Compound, Symmetry, System, Method, Remark, Result, expt.
tetragonal BrF4K, I4/mcm, "Se incorporated on the F sublattice (Se_F), 1 in 16", WC, doubtful, calculated widest gap near the Fermi level 2.151 eV, -
Cd6ZnS7, I-4m2, "neutral S vacancy (site 1 of 4), 28-atom cell", DD-r2SCANH, -, calculated widest gap near the Fermi level 2.213 eV; calculated gap between filled and empty levels 2.213 eV, -
orthorhombic AlFeMgO4, Imma, -, PBEsol, doubtful: two programs disagree under PBEsol, calculated widest gap near the Fermi level 1.252 eV; calculated gap between filled and empty levels 1.252 eV, -
K2FeC4O4, Fddd, "neutral K vacancy, 44-atom cell", PBEsol, -, calculated widest gap near the Fermi level 3.173 eV; calculated gap between filled and empty levels 0.000 eV, -
triclinic ordered PbS0.5Se0.25Te0.25, P-1, -, PBEsol, -, calculated widest gap near the Fermi level 0.280 eV; calculated gap between filled and empty levels 0.280 eV, -
rhombohedral ordered MoS1.5Se0.5, R3m, "neutral Mo vacancy (V_Mo) (site 1 of 4), 36-atom cell", HSE06+D3(BJ), -, calculated widest gap near the Fermi level 0.963 eV; calculated gap between filled and empty levels 0.963 eV, "MoS1.5Se0.5 (alloy, P63/mmc): optical gap 1.79 eV (1 layer, photoluminescence)"
orthorhombic S3Sc2, Fddd, "Ni incorporated on the Sc sublattice (Ni_Sc) (site 2 of 2), 1 in 16", r2SCAN+rVV10, -, calculated widest gap near the Fermi level 0.426 eV; calculated gap between filled and empty levels 0.110 eV, undoped S3Sc2 (Fddd): band gap 2.8 eV
triclinic B2Cd3O6, P-1, "neutral Cd vacancy (V_Cd) (site 3 of 3), 44-atom cell", PBEsol, doubtful: the cell isn't fully relaxed, calculated widest gap near the Fermi level 1.928 eV; calculated gap between filled and empty levels 0.000 eV, -
monoclinic CaO4Sb2, C2/m, "neutral H interstitial defect (H_i), 28-atom cell", HSE06+D3(BJ), "doubtful: a hybrid seldom loses a moment, so this one has probably kept a false state from its start", calculated widest gap near the Fermi level 2.744 eV; calculated gap between filled and empty levels 0.000 eV; net spin moment of the cell 0.000 μB; largest spin moment on one atom 0.000 μB, -
α-cristobalite GeO2, P41212, "Sn substituting for Ge, 1 in 8", HSE06, -, calculated widest gap near the Fermi level 5.064 eV; calculated gap between filled and empty levels 5.064 eV, "undoped GeO2 (rutile, P42/mnm): band gap 4.68 eV (10 K, optical absorption)"
tetragonal Cl4Cs2F2Ge, I4/mmm, "Ga incorporated on the Ge sublattice (Ga_Ge), 1 in 4", WC, -, calculated widest gap near the Fermi level 2.962 eV; calculated gap between filled and empty levels 0.000 eV, -
tetragonal ordered Mg0.125Cd0.875Te, I-42m, "Al incorporated on the Cd sublattice (Al_Cd) (site 3 of 3), 1 in 14", HSE06, -, calculated widest gap near the Fermi level 1.581 eV; calculated gap between filled and empty levels 0.000 eV, -
monoclinic Ge3Si10Sn, Cm, -, optB86b-vdW, -, calculated widest gap near the Fermi level 0.266 eV; calculated gap between filled and empty levels 0.266 eV, -
triclinic BrCuI3In, P1, -, HSE06, -, calculated widest gap near the Fermi level 2.603 eV; calculated gap between filled and empty levels 2.603 eV, -
LiScTi2O6, R3, "Hf substituting for Ti (6-fold site), 1 in 8", HISS, -, calculated widest gap near the Fermi level 5.845 eV; calculated gap between filled and empty levels 5.845 eV, -
triclinic Ge6Sn, P-1, "Al incorporated on the Sn sublattice (Al_Sn), 1 in 4", HSE06, -, calculated widest gap near the Fermi level 0.223 eV; calculated gap between filled and empty levels 0.000 eV, -
monoclinic H3ILiN, P21, "neutral H vacancy (V_H) (site 1 of 3), 24-atom cell", LDA, -, calculated widest gap near the Fermi level 3.141 eV; calculated gap between filled and empty levels 0.561 eV, -
monoclinic Ag2Se2SnTe, Cm, "Bi incorporated on the Te sublattice (Bi_Te), 1 in 6", HSE06, -, calculated widest gap near the Fermi level 0.407 eV; calculated gap between filled and empty levels 0.000 eV, -
ScOBr, -, "Zr substituting for Sc in a sheet, 1 in 8", HSEsol, -, calculated widest gap near the Fermi level 3.333 eV; calculated gap between filled and empty levels 1.206 eV; net spin moment of the cell 1 μB; largest spin moment on one atom 0.449 μB, -
rock-salt RbBr, Fm-3m, "O substituting for Br, 1 in 16", r2SCAN, -, calculated widest gap near the Fermi level 3.611 eV, "undoped RbBr (rocksalt, Fm-3m): band gap 7.4 eV"
triclinic AlIn5PSb5, P1, "neutral Al antisite on the In site (Al_In) (site 1 of 5), 36-atom cell", revM06, -, calculated widest gap near the Fermi level 1.834 eV; calculated gap between filled and empty levels 1.834 eV, -
orthorhombic GaMg2N4P, Pmn21, -, PBEsol+D3(BJ), -, calculated widest gap near the Fermi level 2.560 eV; calculated gap between filled and empty levels 2.560 eV, -
trigonal H2S2Sr, P-3m1, -, r2SCAN+rVV10, -, calculated widest gap near the Fermi level 3.779 eV; calculated gap between filled and empty levels 3.779 eV, -
monoclinic Bi3PS3, P21/m, -, r2SCAN+SOC, -, calculated widest gap near the Fermi level 0.402 eV; calculated gap between filled and empty levels 0.402 eV, -
cubic Br6PoRb2, Fm-3m, -, r2SCAN, -, calculated widest gap near the Fermi level 2.800 eV; calculated gap between filled and empty levels 2.800 eV, -
rhombohedral Ba2BiNbO6, R3, -, HSE06, -, calculated widest gap near the Fermi level 3.985 eV; calculated gap between filled and empty levels 3.985 eV, "Ba2BiNbO6 (double perovskite, R-3): band gap 2.8 eV (film, 300 K, UV-vis-NIR absorption)"
monoclinic InS3Sc, Cc, "Cl incorporated on the S sublattice (Cl_S) (next to 2 In and 1 Sc), 1 in 18", HSE06+D3(BJ), -, calculated widest gap near the Fermi level 2.483 eV; calculated gap between filled and empty levels 0.000 eV, -
LaSc2BiO6, Pmm2, "Sb substituting for Bi, 1 in 4", HSE06, -, calculated widest gap near the Fermi level 4.326 eV; calculated gap between filled and empty levels 4.326 eV, -
monoclinic Al5InP5Sb, Cm, -, HSE06, -, calculated widest gap near the Fermi level 1.422 eV; calculated gap between filled and empty levels 1.422 eV, -
monoclinic CrO5P, Cc, -, r2SCAN, -, calculated widest gap near the Fermi level 1.310 eV; calculated gap between filled and empty levels 1.310 eV, -
Rb4SeTe, R-3m, "neutral Se-on-Te antisite, 24-atom cell", r2SCAN, -, calculated widest gap near the Fermi level 2.115 eV; calculated gap between filled and empty levels 2.115 eV, -
chalcopyrite As2CdGe, -, "Se incorporated on the Ge sublattice (Se_Ge), 12.5% Se", N12-SX, -, calculated widest gap near the Fermi level 0.305 eV; calculated gap between filled and empty levels 0.305 eV, undoped As2CdGe (I-42d): band gap 0.54 eV (298 K)